Calculated properties

crystal  symmetry  method  result  measured
orthorhombic YGa  Cmcm  vdW-DF-cx  a-axis length 4.286 angstrom; lattice parameter b 10.797 angstrom; unit cell dimension c 4.026 angstrom  a = 4.302, b = 10.86, c = 4.073 Å (diffraction, on the paper's own axes)
spinel Yb2CdS4  -  OFR2  a-axis length 11.034 angstrom  a = 11.068 Å (spinel)
erlichmanite (OsS2)  -  AM05  a-axis length 5.591 angstrom  a = 5.62 Å
ThSi2-type BaGe2  I41/amd  HSEsol  a-axis length 4.746 angstrom; unit cell dimension c 14.485 angstrom  a = 4.755, c = 14.731 Å (diffraction)
rock salt LiBr  Fm-3m  HSE06+D3  a-axis length 5.339 angstrom  a = 5.49 Å (NaCl structure, x-ray diffraction)
cubic Li2ZnGe  F-43m  SCAN  a-axis length 6.076 angstrom  a = 6.14 Å
monoclinic Tl2Te  C2/c  SCAN  a-axis length 15.964 angstrom; lattice parameter b 9.065 angstrom; unit cell dimension c 31.560 angstrom; crystallographic angle β 99.78 °  -
hexagonal PtPb  -  r²SCAN+D4  a-axis length 4.305 angstrom; unit cell dimension c 5.505 angstrom  a = 4.26 Å (NiAs type)